- La$_{2}$Co$_{3}$NiSi$_{4}$ (C222, No. 21): DFT (r2SCAN) density of states within about 0.4 eV of the Fermi energy 0.604 states/eV per atom, spin polarization near the Fermi level 16.31 %, maximum atom-resolved spin moment 1.208 Bohr magnetons
- AuAg$_{4}$In (Cmmm, No. 65): SevenNet-0 (machine-learned potential) lowest optical-branch frequency at the BZ center (negative for an imaginary mode) 50.96 cm-1
- Sr2Ir, (110) film, about 8 Å thick, with Rh for the outermost Ir: HISS workfunction 2.8 eV
- SrPtH$_{4}$ (Immm, No. 71): DFT (r2SCAN) lattice parameter a 4.240 Å, b-axis length 4.933 Å, c-axis lattice parameter 7.074 Å
- Pb$_{2}$Ti$_{3}$O$_{8}$ (C2/m, No. 12): hybrid DFT (HSE06) cell volume per atom 14 Å³ per atom
- Ba$_{2}$Bi$_{2}$O$_{2}$Te$_{3}$ (C2/m, No. 12): DFT (r2SCAN) lattice parameter a 14.70 Å, b-axis length 4.406 Å, c-axis lattice parameter 10.09 Å
- Ir3Cu (P4/mmm): mBEEF density of states within about 0.4 eV of the Fermi energy 0.791 states/eV per atom
- VPd (Pnma), (110) surface, 3.9 Å film: DFT (PBEsol) workfunction 4.5 eV
- Y$_{2}$CoNiB$_{2}$N$_{2}$ (P-4m2, No. 115), $\mathrm{Co_{N}}^{0}$ defect, 32-site supercell: DFT (r2SCAN) density of states within about 0.4 eV of the Fermi energy 0.332 states/eV per atom
- MgAu4CuAl2 (R-3m), (10-10) surface, 3.9 Å film: HSE12 computed electronic band gap 0.0 eV
- Sc$_{3}$Rh (Pnma, No. 62), (010) face, 8.4 Å thin film: optPBE-vdW workfunction 3.1 eV
- Mn$_{4}$ZnGa$_{19}$ (Cm, No. 8): DFT (PBEsol) density of states within about 0.4 eV of the Fermi energy 0.623 states/eV per atom, spin polarization near the Fermi level -15.83 %, maximum atom-resolved spin moment 1.552 Bohr magnetons
- angelellite (Fe4As2O11) (P-1): SevenNet-l3i5 (machine-learned potential) (remark: not the ground state) cell volume per atom 12 Å³ per atom; vs observed: volume 11.08 Å³/atom (diffraction)
- double perovskite NaLa$_{2}$IrO$_{6}$, $\mathrm{V_{O}}^{0}$ defect (site 3 of 3), 40-site supercell: vdW-DF2 total spin magnetic moment of the cell 6 Bohr magnetons, maximum atom-resolved spin moment 0.957 Bohr magnetons
- Ta2NbCo2Mo4 (C2/m): MACE-MPA-0 (machine-learned potential) cell volume per atom 15 Å³ per atom
- Ti$_{2}$AgAl$_{3}$ (R-3m, No. 166): DFT (r2SCAN) (remark: doubtful) maximum atom-resolved spin moment 0.854 Bohr magnetons